titanium tetrachloride (TiCl4) in P2/c, No. 13; PET-MAD-S 1.6+D3(BJ) (machine-learned potential); volume 24.8 Å³ per atom [expt.: TiCl4 (P21/c): volume 29.62 Å³/atom (150 K, diffraction)]